{"formula": "α-manganese sulphate", "case": "-2.4% equibiaxial strain in (001)", "xc": "r²SCAN", "remark": "without LO-TO splitting", "highest phonon wavenumber at q = 0 (without LO–TO splitting) [cm⁻¹]": 1247}
{"formula": "lonsdaleite elemental silicon", "experiment": "highest zone-centre phonon 516 cm⁻¹ (4-layer polytype, powder, Raman at room temperature)", "xc": "Tersoff (force field)", "remark": "without LO-TO splitting", "highest phonon wavenumber at q = 0 (without LO–TO splitting) [cm⁻¹]": 536}
{"formula": "Hf₃GeO", "sg": "Cmcm, No. 63", "xc": "SevenNet-l3i5 (machine-learned potential)", "remark": "without LO-TO splitting", "highest phonon wavenumber at q = 0 (without LO–TO splitting) [cm⁻¹]": 329}
{"formula": "IrGe", "sg": "F-43m, No. 216", "xc": "vdW-DF2", "remark": "without LO-TO splitting", "highest phonon wavenumber at q = 0 (without LO–TO splitting) [cm⁻¹]": 229}